Simulation summary

## orthorhombic Gd₃Pt₄Al₂Ge₂ (space group Cmcm)
PBE+U results
volume: 20 Å^3/atom

## BaSr2Zr3O9 (space group P-3m1)
AM05 results
volume: 14 Å^3/atom

## dhcp Pd (space group P63/mmc)
PET-OMat-S (machine-learned potential) results
volume: 15 Å^3/atom
measured: Pd (Fm-3m): volume 14.71 Å³/atom (diffraction)

## α-cristobalite silica (space group P4₁2₁2), -0.5% [001] uniaxial strain
MACE-MPA-0+D3(BJ) (machine-learned potential) results
volume: 14 Å^3/atom
measured: unstrained SiO2 (P41212): volume 14.40 Å³/atom (338 K, diffraction)

## monoclinic Zr₂HfGeO₈ (space group Cm)
PBEsol results
volume: 14 Å^3/atom

## epsilon-FeSi (space group P213), -1% biaxial strain in the (111) plane
TPSS results
volume: 11 Å^3/atom

## tetragonal strontium lanthanum aluminate (space group I4mm)
SevenNet-0 (machine-learned potential) results
volume: 13 Å^3/atom

## rhombohedral NiClI (space group R3m), pressure: 1 GPa
LDA results
volume: 21 Å^3/atom

## half-Heusler MgAuSn
r2SCAN results
volume: 22 Å^3/atom
measured: volume 21.95 Å³/atom (diffraction)

## orthorhombic Pt₃Cu (space group Pmmm), pressure: 2.5 GPa
PET-MAD-S 1.6 (machine-learned potential) results
volume: 14 Å^3/atom

## cubic indium phosphide (space group F4̄3m), -1% (001) biaxial strain
GFN1-xTB (tight binding) results
volume: 26 Å^3/atom
measured: unstrained InP (F-43m): volume 25.03 Å³/atom (diffraction)

## Sn4GeSi3 (space group Pmm2)
PBE results
volume: 28 Å^3/atom

## tetragonal ordered Ba₀.₅Ca₀.₅TiO₃ (space group P4/mmm), pressure: 4 GPa
MACE-MPA-0 (machine-learned potential) results
volume: 12 Å^3/atom

## tetragonal ordered BaZr₀.₅Ti₀.₅O₃ (space group P4/mmm)
PET-OMat-S+D3(BJ) (machine-learned potential) results
volume: 14 Å^3/atom

## monoclinic AlGa₂P₃O₁₂ (space group C2), +3% [010] uniaxial strain
PET-OMat-S (machine-learned potential) results
volume: 14 Å^3/atom

## NbWMo (space group P3m1), at 2 GPa
PW91 results
volume: 16 Å^3/atom